DFT results

We ran DFT (r2SCAN) on the (311) surface plane of cubic nickel disilicide (Fm-3m, #225) (nonmagnetic calculation) and found that its work function is 5.0 eV. Measurements on NiSi2 (Fm-3m) find a work function of 5.03 eV.

When monoclinic Bi8Ga15CrP8 (C2, #5) is calculated with hybrid DFT (HSE06), the computed band gap is 0.0 eV.

When LuAuGe (P63mc) is calculated with DFT (r2SCAN), the computed band gap is 0.0 eV.

We ran DFT (r2SCAN) on triclinic LaNi4O12As3 (P1, #1) and found that its shear modulus is 42 GPa and its Young's modulus is 108 GPa.

When Ti5Ru (P4/mmm) is calculated with DFT (r2SCAN), the formation energy is -0.2 eV per atom.

We ran DFT (r2SCAN) on the (100) surface plane of monoclinic TiZr3Ge4O12 (Pm, #6) (remark: may be polar) and found that its surface energy is 1.2 J/m².

We ran DFT (r2SCAN) on rhombohedral Al3Co14Pr2 (R-3m, #166) and found that its formation energy is -0.1 eV per atom.

We ran DFT (r2SCAN) on hexagonal Al10Mn3 (P6_3/mmc, #194) and found that its bulk modulus is 103 GPa.

When the (10-11) surface plane of hexagonal Co4LaB (P6/mmm, #191) is calculated with DFT (r2SCAN), the work function is 3.3 eV.

We ran DFT (r2SCAN) on trigonal barium zinc oxide (P3_121, #152) and found that its energy of the cheapest swap of two unlike atoms is 3.03 eV.

We ran DFT (r2SCAN) on trigonal GaPd3Sc2 (P-3m1, #164) and found that its surface energy of the lowest termination of the easiest face is 1.23 J/m² and its work function of the lowest termination of the easiest face is 3.91 eV.

We ran r²SCAN+rVV10 on rhombohedral Sc2SbI2 (R-3m, #166) and found that its magnetic moment is 0.0 μB per atom.

We ran DFT (r2SCAN) on the (110) surface plane of orthorhombic Mn2LaCa3O8 (Amm2, #38) and found that its work function is 3.0 eV.

We ran DFT (r2SCAN) on magnesiochromite (magnesium chromite) and found that its largest atomic moment is 2.41 μB, its magnetisation is 0.00 T and its lead of parallel spins over the best other order is -38 meV per magnetic atom. When it is measured, the ordered moment is 2.2 μB (spinel, for Cr).

When cubic InSrBaSbO6 (F-43m, #216) is calculated with hybrid DFT (HSE06), the computed band gap is 2.9 eV.

When rhombohedral BaHfB2O6 (R-3c, #167) is calculated with DFT (r2SCAN), the depth of the self-trapped hole's level is 2.05 eV, the hole self-trapping energy is 0.73 eV and the depth of the level of a hole self-trapped on O is 2.05 eV.

When the (110) surface of MnFe4SiB2 (I4/mcm) is calculated with DFT (r2SCAN), the surface energy is 2.4 J/m².

We ran hybrid DFT (HSE06) on monoclinic BaZn2As2O8 (P2_1/c, #14) and found that its computed least direct gap is 5.20 eV.

When Sr3CoGaO6 (R-3c) (no spin) is calculated with DFT (r2SCAN), the bulk modulus is 135 GPa.

We ran hybrid DFT (HSE06) on tetragonal Y2Ba3O6 (I4/mmm, #139) and found that its computed band gap is 4.0 eV.

We ran r²SCAN, without spin-orbit coupling, over all directions on tetragonal TiBa3O5 (I4/mcm, #140) and found that its electron effective mass is 1.53 electron masses.

When tetragonal SnCdNa2S4 (I-4, #82) is calculated with DFT (r2SCAN), the density is 3.16 g/cm³, the energy above competing phases is 28 meV/atom and the cohesive energy is 3.23 eV/atom.

When the (010) surface plane of orthorhombic NiCs2As2 (Cmcm, #63) is calculated with HSE06, as a correction to r²SCAN+rVV10, the ionisation energy by HSE06 is 2.06 eV and the electron affinity by HSE06 at the most stable face is 0.54 eV.

When MgCdTe2 (I-42d) is calculated with r²SCAN+rVV10, the formation energy is -0.8 eV per atom.